| crystal | space group | system | experiment | theory | result |
|---|---|---|---|---|---|
| ordered ZrS1.75Se0.25 | P3m1, No. 156 | - | - | PET-MAD-S 1.6+D3(BJ) (machine-learned potential) | compression modulus 39 GPa |
| CdSc2Se4 | - | two-dimensional crystal | - | DFT-PBEsol | average in-plane Young's modulus Y_2D 46.78 N/m |
| SD-Li2PNO2 | - | biaxially strained by +2% in the (010) plane | Li2PNO2 (Cmc21): a = 9.069, b = 5.4, c = 4.686 Å (powder X-ray diffraction, on the paper's own axes) | DFT-PBEsol | lattice constant a 9.212 Å; cell length b 5.342 Å; lattice parameter c 4.796 Å; theoretical density 2.557 g cm⁻³; mean nearest-neighbour (NN) spacing 1.705 Å; shortest P–neighbor distance in the first coordination shell 1.561 Å |
| In2GaP2As | I-4m2, No. 119 | - | - | DFT (LDA) | VRH shear modulus G 36.14 GPa; polycrystalline Young's modulus (Hill) 92.80 GPa; elastic stiffness coefficient c11 126.9 GPa; elastic stiffness coefficient c12 31.37 GPa; elastic stiffness coefficient c13 55.41 GPa |
| Li2TaNbO6 | C2 | +2% uniaxial strain along [001] | - | rSCAN | m_e* 2.75 m_0 |
| cubic PbTiO3 | Pm-3m | - | PbTiO3 (tetragonal perovskite, P4mm): Poisson's ratio = 0.2; PbTiO3 (P4mm): Debye temperature = 337 K (polycrystal, calorimetric, specific heat) | DFT-r2SCAN | Voigt-Reuss-Hill Poisson ratio ν_VRH 0.271; isotropic aggregate V_P 6.394 km/s; shear sound speed (polycrystalline) 3.586 km/s; Debye temperature from elastic constants 517.2 K |
| CrMnSe2 | P4/mmm, No. 123 | - | - | DFT-HSE06 | magnetic moment 2.25 μB per atom |
| ordered CdS0.5Se0.5 | P3m1, No. 156 | uniaxial strain ∥ [11-20]: +1.5% | - | DFT-PBEsol | m_e* 0.08 m_0 |
| ordered Cd0.5Hg0.5S0.25Te0.75 | Pm, No. 6 | - | - | DFT-PBEsol | frequency of the lowest Γ-point optical mode (negative values denote imaginary frequencies) 21.35 cm^-1 |
| Rb2AgTiF6 | Fm-3m, No. 225 | - | - | SevenNet-l3i5 (machine-learned potential) | formation energy from the elements -2.75 eV per atom |
| MnPtTe2 | Pmma, No. 51 | ε = +2% along [100], all other strain components zero | - | DFT-HSE06 | calculated energy band gap 0.00 eV |
| rhombohedral ScCuO2 | - | - | - | DFT-PBEsol | m_e* 0.66 m_0 |